## FeSi2 in Pnma
r2SCAN results
E_form: -0.20 eV per atom
measured: FeSi2 (β-lebeauite, Cmce): formation enthalpy = -19.4 kcal/mol (298 K)

## MnFeCo(110) slab in Cmcm
r2SCAN results
surface energy: 2.34 J/m²

## Fe9Sn in R-3m
r2SCAN results
E_form: 0.23 eV per atom

## KZn2Po2 in C2/m
r2SCAN results
atomic volume: 34.7 Å3/atom

## Fe2IrBe in P4/nmm
r2SCAN results
G: 79 GPa
Young's modulus E: 209 GPa

## MgZnBeO3 in Cmc21
r2SCAN results
E_form: -2.47 eV per atom

## Cs2Fe2VO5(PO4) in C2/m
r²SCAN+U results
ρ_calc: 4.16 g/cm^3
decomposition energy ΔEd (compound minus competing phases): 36 meV atom⁻¹

## Fe3TaO7 in C2/m
r²SCAN+U+rVV10 results
atomic volume: 13.2 Å3/atom

## MgSi2Se5 in P-1
r²SCAN+rVV10 results
computed min. direct gap: 1.98 eV

## Fe9Si in R-3m
r2SCAN results
atomic volume: 11.5 Å3/atom

## SrIn2ZrN4 in R-3m
r2SCAN results
ρ_calc: 6.33 g/cm^3
decomposition energy ΔEd (compound minus competing phases): 185 meV atom⁻¹
atomisation energy per atom: 4.58 eV per atom

## Li2CoP4O12 in P-1
HSE06 results
atomic volume: 13.5 Å3/atom

## half-Heusler ThNiSn
r2SCAN results
atomic volume: 23.5 Å3/atom
measured: volume = 23.35 Å³/atom (diffraction)

## Al2ZrO5 in Cmcm
HSE06 results
computed bandgap energy: 6.46 eV

## TiAuP in P3
r²SCAN+rVV10 results
E_form: -0.79 eV per atom

## Li4IrO4 in I4/m
r²SCANh results
highest magnetic moment on any atom: 1.30 μB
Js: 0.00 T
energy gain of the FM state over the most stable alternative spin configuration: -6 meV per magnetic atom

## Sr3Mo2Al3 in Cmcm
r2SCAN results
ρ_calc: 4.12 g/cm^3
decomposition energy ΔEd (compound minus competing phases): 460 meV atom⁻¹
atomisation energy per atom: 3.21 eV per atom
N(EF): 0.46 per eV per atom

## Rh40Be19Si21 in I4/m
r2SCAN results
E_form: -0.83 eV per atom

## LiMn2CuAs2 in P4/nmm
r2SCAN results
incompressibility: 63 GPa

## TaOsIr in Ama2
r2SCAN results
E_form: -0.28 eV per atom

## Rb2K3Ag4TbCu4F32(110) slab in P4
r2SCAN results
remark: may be polar
surface energy: 0.32 J/m²

## CaBiSiO4Cl in P2/c
HSE06 results
computed bandgap energy: 3.89 eV

## La2NbAg in Fm-3m
r2SCAN results
atomic volume: 27.6 Å3/atom

## Ba2HfIrO6 in Fm-3m
r2SCAN results
magnetic moment: 0.10 μB per atom

## CuZn2(PO4)2 in I4cm
HSE06 results
computed bandgap energy: 4.15 eV

## ZnFeVO4 in Imma
r²SCAN+U results
highest magnetic moment on any atom: 3.97 μB
Js: 0.47 T
energy gain of the FM state over the most stable alternative spin configuration: -64 meV per magnetic atom

## Co3Au in Pccm
r2SCAN results
atomic volume: 12.6 Å3/atom

## RhZn in Pm-3m, spin polarization neglected
r2SCAN results
E_form: -0.44 eV per atom

## ScAl in Pm-3m, temperature: 300
PET-MAD, anharmonic (SCPH), static frequency at 300 K, on a structure that the potential relaxed and DFT didn't results
static frequency of the lowest Γ-point optical phonon at 300 K from SCPH with a machine-learned potential: 291 cm⁻¹

## Mn2CoZn(310) slab in P42/mnm
r2SCAN results
work function Φ: 4.15 eV

## CoNiGaAs(120) slab in Pmn21
r2SCAN results
surface energy: 1.51 J/m²

## rock-salt SrTe in Fm-3m
HSE06 results
computed bandgap energy: 2.49 eV
measured: smallest direct gap = 3.6 eV (optical spectroscopy)